Computed values

r2SCAN predicts that ordered Sn0.25Ge0.25Si0.5 (I-42d) has a net spin moment of 0.00 μB per atom.

r2SCAN gives Sc3V15C13 (P2/m) an elastic shear modulus of 132 GPa and a modulus of elasticity of 328 GPa.

r2SCAN predicts that the (110) surface plane of Pd5Ge3 (C2/c) has a γ_surf of 1.12 J/m^2.

an estimate of Ce³⁺'s light (r²SCAN+U ΔSCF and a learned potential's force constants, scaled to measurement) predicts that Sr2YGa2S6F (P-421m) (remark: in a strongly distorted host) has an estimated photon energy of 5d → 4f emission from trivalent cerium of 2.54 eV.

r²SCAN+rVV10 predicts that K3Sc4Te8 (P63/mmc) has a volume of 33.3 Å^3/atom.

r2SCAN predicts that Y3TaPd12 (P4/mmm) has a mass density of 10.75 g/cm^3, an energy above the lowest-energy combination of other phases of 0 meV per atom, a crystal binding energy relative to isolated atoms of 5.13 eV atom⁻¹ and a total DOS at the Fermi energy of 0.18 per eV per atom.

r2SCAN gives Ca2MgScAlSiO8 (P21/m) a net spin moment of 0.00 μB per atom.

r²SCAN+rVV10 gives Bi2In13Se21 (R-3) an elastic shear modulus of 15 GPa and a modulus of elasticity of 40 GPa.

r2SCAN gives CaY4Bi5 (I4/m) a volume of 32.0 Å^3/atom.

r²SCAN+rVV10 gives TlGd4Al3Ta2O16 (Cc) a formation enthalpy of -3.39 eV atom⁻¹.

r²SCAN+rVV10 gives the (01-12) surface of Sr4Mg2Sb2S3 (P-3m1) a γ_surf of 0.67 J/m^2.

r²SCAN+U predicts that Tl2WO6 (P321) has a volume of 13.3 Å^3/atom.